Computed values

La2O5Sr3Te in P4/mmm by DFT-HSE06 => threshold energy for strong absorption (10 per micrometer) 4.093 eV, 589 nm reflectivity 13.60 %, index of refraction n for 589 nm light 2.168, imaginary part of the refractive index at 589 nm 0.031, index of refraction n for 193 nm light 2.314, imaginary part of the refractive index at 193 nm 1.302
La3Cd in Pm-3m by DFT-HSE06 (remark: doubtful: it includes the strain energy of another functional's geometry) => formation energy -0.12 eV atom⁻¹
As2LaPd in R-3m by DFT-HSE06 (remark: doubtful: it includes the strain energy of another functional's geometry) => formation energy -0.94 eV atom⁻¹
Pb3Sn2S3Se2 in R3m by DFT-PBEsol => volume 25.9 Å^3/atom
BaCl2O4Sb2Sr in Amm2 by DFT-r2SCAN => electron effective mass m* 0.78 mₑ
Ag2BaP4 in Fddd by r²SCAN+rVV10 => calculated band gap 0.16 eV
NaNb3O8 in C2/c by HISS => calculated minimum direct energy gap 5.315 eV
Al4CdO8Zn in R3m by DFT-r2SCAN => electron effective mass m* 0.34 mₑ
S4SeSn in P2/m by DFT (LDA) => lowest optical-branch frequency at the BZ center (negative for an imaginary mode) 77.36 cm-1
BaTaN2 in R-3m by DFT (LDA) => calculated band gap 0.00 eV
AlBP2 in Pmn21, +2.4% [001] uniaxial strain, lateral dimensions fixed by DFT-r2SCAN => mean nearest-neighbour distance 2.089 Å, smallest first-neighbour distance of phosphorus 1.982 Å, distance from P to its farthest first-shell neighbor 2.110 Å
CdZn4S2Te3 in R3m, -1.6% biaxial strain in the (10-10) plane by MACE-MPA-0+D3(BJ) (machine-learned potential) (remark: without LO-TO splitting) => highest-frequency Γ mode without LO–TO splitting 307 cm-1
SnSr2 in Fm-3m by DFT-r2SCAN => c44 14.75 GPa, Poisson's ratio (Voigt–Reuss–Hill average) 0.233, polycrystalline longitudinal sound velocity 3.646 km s⁻¹, transverse sound velocity v_t of the polycrystalline aggregate 2.152 km s⁻¹, Debye temperature from elastic constants 202.8 K
Pb3SnSeS3 in Cm by HISS (remark: doubtful: the cells may differ in a second way, such as a distortion that only some of them made, so their differences needn't come from the stated change) => electron effective mass m* 0.19 mₑ
Ti3W5 in C2 by DFT-r2SCAN => mean distance d_avg of the 8 nearest atoms from the Ti site 2.772 Å
MnPt5 in Cmmm, +2% equibiaxial strain in (010) by PET-OMat-S (machine-learned potential) => volume 15.5 Å^3/atom
AgHfSc2 in P4/mmm by DFT-r2SCAN => formation energy -0.11 eV atom⁻¹
Pt3Rh in Pmmm by DFT (LDA) => density of states within about 0.2 eV of the Fermi energy 1.889 states/eV per atom, average electron speed at the Fermi level 3.132 10⁵ m/s
Al2As2Bi3In3 in Imm2 by DFT-PBEsol (remark: metallic, and in good metals electrons carry most of the heat; the lattice part leaves out scattering by electrons, so may be too high) => lowest optical-branch frequency at the BZ center (negative for an imaginary mode) 22.87 cm-1, average κ_L at room temperature 3.324 W/m-K, average lattice thermal conductivity of the isotopically pure crystal at room temperature 3.325 W/m-K
Hg2MgPbS4 in I-4 by DFT-PBEsol => bulk modulus 52 GPa
AlAs in P42/mnm by DFT-PBEsol => bulk modulus 66 GPa [experiment: AlAs (F-43m): bulk modulus 74 GPa (X-ray diffraction in a diamond anvil cell)]
AuI4Rb5 in I4/mmm by DFT-PBEsol => electron effective mass m* 0.59 mₑ
alpha-As2Te3 in C2/m by rev-vdW-DF2 => calculated band gap 0.31 eV [experiment: band gap 1.0 eV (298 K)]
As4CdSi2Zn in I-4, +2% equibiaxial strain in (100) by DFT-HSE06 => volume 23.3 Å^3/atom